Computed values

Crystal; Space group; experimental value; Method; Remark; Result
sodium cerium oxide (NaCeO2); I41/amd; -; r²SCAN+U; -; "average atomic basin volume of sodium from Bader analysis 8.9 Å3; average atomic basin volume of cerium from Bader analysis 18.5 Å3; average atomic basin volume of oxygen from Bader analysis 17.7 Å3"
C10H8N8Pt; C2/c; -; r²SCAN+rVV10; -; V/N 10.6 Å³ per atom
Sc6PdAl5 intermetallic; Cmmm; -; r2SCAN; -; "elastic stiffness constant C44 75.5 GPa; elastic stiffness constant C55 81.4 GPa; elastic stiffness constant C66 12.6 GPa"
WSe2; P-6m2; WSe2 (P63/mmc): refractive index = 3.99 (at 1550 nm, in the basal plane, spectroscopic ellipsometry), refractive index = 4.5; r²SCAN+rVV10 shifted to the HSE06 gap; -; "n(E ⊥ c) at 589 nm 4.62; real part of the refractive index for E ∥ c at 589 nm 3.19"
ordered CdSn0.5Ge0.5As2; I-4; -; r²SCAN+rVV10; -; incompressibility 61 GPa
silver scandium plutonium sulfide (Ag2Sc2PuS6); C2/m; -; r2SCAN; -; "silver electric field gradient (Vzz) -9.77 ×10²¹ V/m²; ηQ(Ag) 0.51; scandium electric field gradient (Vzz) 1.05 ×10²¹ V/m²; ηQ(Sc) 0.44; abs(CQ) for Sc 5.58 MHz; highest-frequency Sc NQR line 1.17 MHz"
iron plutonium fluoride (FePuF5); C2/c; -; r²SCAN+U shifted to the HSE06 gap; -; "refractive index n (λ → ∞) 1.51; ε∞ 2.28; 589 nm refractive index 1.52; long-wavelength birefringence 0.028; birefringence Δn at 589 nm 0.030; Vd 61"
jarlite-type Na2Sr7Al6F34; -; -; r2SCAN; -; "Al–F nearest-neighbor distance 1.78 Å; Na–F nearest-neighbor distance 2.16 Å; Sr–F nearest-neighbor distance 2.41 Å"
Zr3Mo4; I4/mmm; -; r2SCAN; -; "average atomic basin volume of zirconium from Bader analysis 17.2 Å3; average atomic basin volume of molybdenum from Bader analysis 19.3 Å3"
RhPdZn2 intermetallic; Fm-3m; -; r2SCAN; -; "interband contribution to ε2 at 0.5 eV 15; interband contribution to ε2 at 0.75 eV 17; interband contribution to ε2 at 1 eV 19; interband contribution to ε2 at 1.25 eV 22; interband contribution to ε2 at 1.5 eV 21; interband contribution to ε2 at 2 eV 17"
ZnNi2TeO6; Pnnm; -; HSE06; -; highest Ni on-site moment magnitude within atom-centered spheres 1.71 μB
Ca6AuIn3 intermetallic; P21/m; -; r2SCAN; -; "PDOS(EF) of calcium 3d orbitals per eV per atom of Ca 0.32; PDOS(EF) of gold 5d orbitals per eV per atom of Au 0.047; PDOS(EF) of indium 5s orbitals per eV per atom of In 0.020; PDOS(EF) of indium 5p orbitals per eV per atom of In 0.24"
Ti2CuGa3 intermetallic; Fmmm; -; r2SCAN; -; "Cu–Ga nearest-neighbor distance 2.36 Å; Ti–Ga nearest-neighbor distance 2.80 Å"
Sr2Pt6BSb; R-3m; -; r2SCAN; -; "Pt–B nearest-neighbor distance 2.11 Å; Pt–Sb nearest-neighbor distance 2.65 Å; Sr–Pt nearest-neighbor distance 3.14 Å"
La8SiBi5; I-4; -; r²SCAN+rVV10; -; "silicon electric field gradient (Vzz) 2.09 ×10²¹ V/m²; ηQ(Si) 0.00"
dysprosium rhodium boride (DyRh4B4); P42/nmc; -; r2SCAN; -; "abs. cross section per particle volume (small sphere in water, 400–700 nm) 14 μm²/μm³; abs. cross section per particle volume (small sphere in water, 700–1350 nm) 5.1 μm²/μm³"
Sm2(C4O4)3·4H2O; P21/c; -; r²SCAN+rVV10 shifted to the HSE06 gap; 4f levels left out; "lowest photon energy with direct absorption coefficient α_dir ≥ 1 μm⁻¹ 4.17 eV; calculated absorption onset relative to the band gap 0.15 eV; lowest photon energy with direct absorption coefficient α_dir ≥ 10 μm⁻¹ 4.43 eV; α at 589 nm (direct transitions only) 0.00 per μm; photovoltaic efficiency limit of a 0.5 μm film from direct optical transitions 0.0 %"
actinium bismuth protactinium oxide (AcBiPa2O8); Pmmm; -; r²SCAN shifted to the HSE06 gap; -; "refractive index along the a axis at 589 nm 2.38; index of refraction along b at a wavelength of 589 nm 2.41; real part of the refractive index for E ∥ c at 589 nm 2.37"
ruthenium aluminum silicide (Ru2AlSi); Fm-3m; -; r2SCAN; -; formation enthalpy -0.76 eV atom⁻¹
strontium bismuth selenide (Sr2BiSe4); Pbam; -; r²SCAN+rVV10; -; g(EF) 0.59 per eV per atom
MgMnGa4Se8; P-4; -; r²SCAN+rVV10; -; "abs(CQ) for Mn 10.9 MHz; highest-frequency Mn NQR line 3.28 MHz"
Mo2IrPt intermetallic; Pmm2; -; r2SCAN; -; "per-atom electron population of the occupied Mo(4d) states 5.2; normalized first moment of the occupied Mo 4d projected density of states about EF -2.83 eV; per-atom electron population of the occupied Ir(5d) states 7.8; normalized first moment of the occupied Ir 5d projected density of states about EF -3.45 eV; per-atom electron population of the occupied Pt(5d) states 8.7; normalized first moment of the occupied Pt 5d projected density of states about EF -4.54 eV"
Hf2TiNi4Si4; Immm; -; r2SCAN; -; g(EF) 0.21 per eV per atom
GaGeTe3; Cmc21; -; r²SCAN+rVV10; -; "unscreened free-electron (Drude) plasma energy 2.20 eV; minimum principal-axis bare plasma energy ħω_p,min 1.73 eV; lowest plasmon energy ħω_pl 16.51 eV; solar absorptance at zero transmittance 61 %; T_vis of a 10 nm film 39 %; spectral width of the hyperbolic regime 0.00 eV"